Crystal, Symmetry, System, Method, Remark, Result, lab value
trigonal HfSiC₂, P3m1, "(112̄0) slab, thickness t = 10.1 Å", WC, -, ionization potential 3.82 eV, -
trigonal Te, P3₁21, "(0001) slab, thickness t = 10.0 Å", PBE, doubtful: it includes the strain energy of another functional's geometry, surface energy 0.33 J/m², -
Ni-Mn-Ga compound Ni₂MnGa, -, "slab model of the (100) surface, ~8 Å thick ({110} of the parent tetragonal lattice), outermost Mn replaced by Re", PBEsol, -, mean distance to the nearest neighbour 2.465 Å; height between the outermost atoms 5.899 Å; distance from a replaced site to the nearest atom of the rest of the film 2.478 Å, -
wurtzite AlN, -, -, r2SCAN, -, computed smallest direct gap 4.727 eV, "band gap = 6.2 eV (wurtzite, 298 K)"
orthorhombic ordered Hf₀.₅Zr₀.₅As₂, Pmn2₁, -, PET-OMat-S (machine-learned potential), -, lowest optical phonon at the zone centre (negative if imaginary) 75.25 cm⁻¹, -
tetragonal Cu₂As (copper arsenide), P4/nmm, "neutral vacancy on the As sublattice (V_As), periodic cell with 24 atoms", PBEsol, -, density of states within about 0.4 eV of the Fermi level 0.321 states/eV per atom, -
1T-HfSe2, P-3m1, "sheet, 2 layers", HSE06@PBE, -, computed smallest direct gap 2.369 eV, "bulk HfSe2 (1T, P-3m1): smallest direct gap = 2.02 eV (reflectivity)"
tetragonal BaPtSi₃ (barium platinum silicide), I4mm, "neutral vacancy on the Ba sublattice (V_Ba), periodic cell with 25 atoms", PBEsol, "doubtful: the average over energy may be far from the value at the Fermi level itself, and can even change the other way", density of states within about 0.4 eV of the Fermi level 0.354 states/eV per atom, -
Ca4AlBi, P4mm, "Na substituting for Ca (5-fold site), 1 in 16", PBE, -, density of states within about 0.4 eV of the Fermi level 0.618 states/eV per atom, -
triclinic Bi₃SbTe₆, P1, "neutral vacancy on the Te sublattice (V_Te) (site 2 of 6), vs. pure elements, 30 atoms/cell", PET-OMat-S (machine-learned potential), doubtful: it includes the strain energy of another functional's geometry, defect formation energy 1.71 eV, -
Pb2ZrTiO6, I4mm, "Bi substituting for Pb, 25% Bi", PBE, -, computed widest gap near the Fermi level 2.137 eV; computed gap between filled and empty levels 0.000 eV, -
rhombohedral AgLiCl₂ (silver lithium chloride), R3̄m, "(101̄0) slab, thickness t = 8.6 Å", PBE, -, ionization potential 5.87 eV, -
In2GaAlO6, R3, "neutral Li interstitial, 40-atom cell, from the pure elements", AM05, doubtful: it includes the strain energy of another functional's geometry, defect formation energy 0.19 eV, -
cubic Mg-Lu-Y-Al compound MgLuYAl, F4̄3m, -, PET-OMat-S (machine-learned potential), without LO-TO splitting, top optical phonon 235 cm⁻¹, -
monoclinic RhSi (rhodium silicide), P2₁/c, "(010) slab, thickness t = 6.9 Å", PBE, -, density of states within about 0.2 eV of the Fermi level 0.336 states/eV per atom, -
PbCdSTe, Cm, -, RPBE, -, volume 29.0 Å³ per atom, -
cubic In-Bi compound InBi, F4̄3m, "(110) slab, thickness t = 11.8 Å", revPBE, doubtful: it includes the strain energy of another functional's geometry, surface energy 0.17 J/m², -
monoclinic ordered InGa₀.₅Al₀.₅Se₃, Cm, "2D sheet, 1L", HSE06@PBE, -, computed band gap 1.92 eV, -
orthorhombic CaCl₂, Pnnm, "(010) slab, thickness t = 6.5 Å", r2SCAN, -, computed band gap 6.04 eV, "bulk CaCl2 (Pnnm): band gap = 10.5 eV (single crystal, XPS and quantum yield)"
monoclinic Ag-Ni-Sn compound Ag₂Ni₃Sn₂, Cm, -, MACE-MPA-0 (machine-learned potential), -, bulk modulus 83 GPa, -
orthorhombic Ge₂N₂O, Cmc2₁, -, PBE, -, lattice constant a 9.460 Å; lattice constant b 5.852 Å; lattice constant c 5.193 Å; density 4.373 g/cm³; mean distance to the nearest neighbour 1.817 Å; shortest distance between two atoms 1.794 Å, "a = 9.312, b = 5.755, c = 5.105 Å (diffraction, on the paper's own axes)"
o-HfO₂, Pca2₁, "(100) slab, thickness t = 10.4 Å", SCAN, -, computed smallest direct gap 4.568 eV, bulk HfO2 (phase not stated): smallest direct gap = 5.9 eV
BeZn2S2Se, P3m1, "(11-20) surface, 7.5 Å film", r2SCAN, -, mean distance to the nearest neighbour 2.198 Å; distance between the film's outermost nuclei 6.376 Å; shortest distance between two atoms 2.057 Å, -
Pd2Si, P-62m, -, r2SCAN, -, density of states within about 0.4 eV of the Fermi level 0.207 states/eV per atom, -